Computed values

1. WMoGe [I-4m2]: r2SCAN electronic DOS in a window of about ±0.2 eV centered on the Fermi energy 0.677 states/eV per atom, free-carrier plasma energy averaged over all directions 5.017 eV, Drude ħω_p (ab-plane component) 4.701 eV, Drude plasma energy ħω_p along the c axis 5.595 eV, direction-averaged resistivity scaling figure of merit (ρ0λ) 11.02 10⁻¹⁶ Ω m², ρ0λ within the basal plane 12.58 10⁻¹⁶ Ω m²
2. hexagonal close-packed lanthanum metal: r²SCAN+SOC electronic DOS in a window of about ±0.2 eV centered on the Fermi energy 1.771 states/eV per atom
3. γ′-TaCo3: revPBE electronic DOS in a window of about ±0.2 eV centered on the Fermi energy 0.910 states/eV per atom, mean magnitude of the group velocity on the Fermi surface 2.625 10⁵ m/s
4. Nb2TaRu3 [P4/mmm]: PBE electronic DOS in a window of about ±0.2 eV centered on the Fermi energy 0.988 states/eV per atom
5. VTaNbC3 [I4mm]: PBEsol electronic DOS in a window of about ±0.2 eV centered on the Fermi energy 0.419 states/eV per atom, VRH shear modulus G 216.2 GPa, isotropic Young's modulus in the Voigt–Reuss–Hill (VRH) scheme 529.2 GPa, elastic stiffness coefficient c11 619.7 GPa, elastic stiffness coefficient c12 244.6 GPa, elastic stiffness coefficient c13 123.6 GPa
6. face-centered tetragonal indium metal, 0.5 GPa: PBE electronic DOS in a window of about ±0.2 eV centered on the Fermi energy 0.466 states/eV per atom, mean magnitude of the group velocity on the Fermi surface 14.47 10⁵ m/s, free-carrier plasma energy averaged over all directions 10.16 eV, Drude ħω_p (ab-plane component) 10.27 eV, Drude plasma energy ħω_p along the c axis 9.947 eV, direction-averaged resistivity scaling figure of merit (ρ0λ) 7.413 10⁻¹⁶ Ω m²; vs experimental value: In (I4/mmm) at ambient pressure: plasma energy = 10.9 eV (unrestricted Drude plus two-Lorentz fit)
7. Ru3Mo [Pm-3m]: AM05 electronic DOS in a window of about ±0.2 eV centered on the Fermi energy 0.867 states/eV per atom
8. HfTi2CN2 [P-3m1]: WC electronic DOS in a window of about ±0.2 eV centered on the Fermi energy 0.333 states/eV per atom
9. elemental gallium-I, ε_[100] = -0.5%, uniaxial: PBEsol electronic DOS in a window of about ±0.2 eV centered on the Fermi energy 0.213 states/eV per atom, mean magnitude of the group velocity on the Fermi surface 7.947 10⁵ m/s, free-carrier plasma energy averaged over all directions 6.333 eV, direction-averaged resistivity scaling figure of merit (ρ0λ) 15.14 10⁻¹⁶ Ω m²
10. LaAl2Ge2 [P-3m1]: PBEsol electronic DOS in a window of about ±0.2 eV centered on the Fermi energy 0.366 states/eV per atom, free-carrier plasma energy averaged over all directions 4.381 eV, Drude ħω_p (ab-plane component) 5.158 eV, Drude plasma energy ħω_p along the c axis 2.092 eV, direction-averaged resistivity scaling figure of merit (ρ0λ) 17.77 10⁻¹⁶ Ω m², ρ0λ within the basal plane 13.20 10⁻¹⁶ Ω m²
11. W2Ag [P-3m1]: LDA electronic DOS in a window of about ±0.2 eV centered on the Fermi energy 0.669 states/eV per atom, mean magnitude of the group velocity on the Fermi surface 4.641 10⁵ m/s
12. gamma-molybdenum monocarbide: PBE electronic DOS in a window of about ±0.2 eV centered on the Fermi energy 0.216 states/eV per atom, mean magnitude of the group velocity on the Fermi surface 5.499 10⁵ m/s
13. C15 NaPt2: WC (remark: doubtful) electronic DOS in a window of about ±0.2 eV centered on the Fermi energy 0.407 states/eV per atom
14. AlB2-type tantalum diboride, sheared by +1.8% between the [1-100] and [0001] axes: PBEsol electronic DOS in a window of about ±0.2 eV centered on the Fermi energy 0.321 states/eV per atom, mean magnitude of the group velocity on the Fermi surface 8.875 10⁵ m/s, free-carrier plasma energy averaged over all directions 9.153 eV, direction-averaged resistivity scaling figure of merit (ρ0λ) 5.745 10⁻¹⁶ Ω m², total energy per atom referenced to zero strain 2.138 meV/atom, σ_shear 4.173 GPa
15. WMoN [R3m]: LDA electronic DOS in a window of about ±0.2 eV centered on the Fermi energy 0.537 states/eV per atom, mean magnitude of the group velocity on the Fermi surface 4.181 10⁵ m/s
16. α-calcium metal, ε_biax = +1% in the (111) plane: PBE electronic DOS in a window of about ±0.2 eV centered on the Fermi energy 1.200 states/eV per atom, mean magnitude of the group velocity on the Fermi surface 4.169 10⁵ m/s, Drude plasma energy ħω_p along the c axis 4.261 eV, direction-averaged resistivity scaling figure of merit (ρ0λ) 11.58 10⁻¹⁶ Ω m², ρ0λ within the basal plane 11.07 10⁻¹⁶ Ω m², ρ0λ along c 12.76 10⁻¹⁶ Ω m²
17. Pt (platinum), ε_[110] = +4.5%, uniaxial: PBEsol electronic DOS in a window of about ±0.2 eV centered on the Fermi energy 1.643 states/eV per atom, mean magnitude of the group velocity on the Fermi surface 4.543 10⁵ m/s, free-carrier plasma energy averaged over all directions 8.975 eV, direction-averaged resistivity scaling figure of merit (ρ0λ) 3.637 10⁻¹⁶ Ω m², total energy per atom referenced to zero strain 9.506 meV/atom, uniaxial stress (+ tensile, − compressive) 3.382 GPa; vs experimental value: unstrained Pt (Fm-3m): plasma energy = 5.15 eV (Drude fit by eye to infrared optical constants)
18. 2H-metallic silver, 4.5 GPa: LDA electronic DOS in a window of about ±0.2 eV centered on the Fermi energy 0.266 states/eV per atom, mean magnitude of the group velocity on the Fermi surface 13.72 10⁵ m/s, free-carrier plasma energy averaged over all directions 9.435 eV, Drude ħω_p (ab-plane component) 9.428 eV, Drude plasma energy ħω_p along the c axis 9.450 eV, direction-averaged resistivity scaling figure of merit (ρ0λ) 7.836 10⁻¹⁶ Ω m²; vs experimental value: Ag (Fm-3m) at ambient pressure: plasma energy = 9.01 eV, plasma energy = 8.81 eV
19. LaRh3B2 [P6/mmm]: r2SCAN electronic DOS in a window of about ±0.2 eV centered on the Fermi energy 0.471 states/eV per atom
20. L12 ScIn3, using the YIn3 cell parameters: PBEsol electronic DOS in a window of about ±0.2 eV centered on the Fermi energy 0.500 states/eV per atom, mean magnitude of the group velocity on the Fermi surface 6.305 10⁵ m/s
21. Cu2Al3 [P-3m1], ε_biax = +2% in the (0001) plane, all other strains zero: rVV10 electronic DOS in a window of about ±0.2 eV centered on the Fermi energy 0.313 states/eV per atom, total energy per atom referenced to zero strain 9.024 meV/atom, average in-plane normal stress (+ tensile, − compressive) 4.412 GPa
22. W2Al3 [I4/mmm]: PBEsol electronic DOS in a window of about ±0.2 eV centered on the Fermi energy 0.486 states/eV per atom, VRH shear modulus G 65.71 GPa, isotropic Young's modulus in the Voigt–Reuss–Hill (VRH) scheme 173.9 GPa, elastic stiffness coefficient c11 190.8 GPa, elastic stiffness coefficient c12 165.8 GPa, elastic stiffness coefficient c13 118.7 GPa
23. L10 PtZn [P4/mmm]: PBE electronic DOS in a window of about ±0.2 eV centered on the Fermi energy 0.228 states/eV per atom, mean magnitude of the group velocity on the Fermi surface 11.07 10⁵ m/s, free-carrier plasma energy averaged over all directions 7.267 eV, Drude ħω_p (ab-plane component) 6.548 eV, Drude plasma energy ħω_p along the c axis 8.524 eV, direction-averaged resistivity scaling figure of merit (ρ0λ) 10.91 10⁻¹⁶ Ω m²
24. NiSi2 (nickel disilicide) [Fm-3m]: PBEsol electronic DOS in a window of about ±0.2 eV centered on the Fermi energy 0.297 states/eV per atom, mean magnitude of the group velocity on the Fermi surface 6.581 10⁵ m/s, free-carrier plasma energy averaged over all directions 5.504 eV, direction-averaged resistivity scaling figure of merit (ρ0λ) 13.00 10⁻¹⁶ Ω m²; vs experimental value: plasma energy = 4.6 eV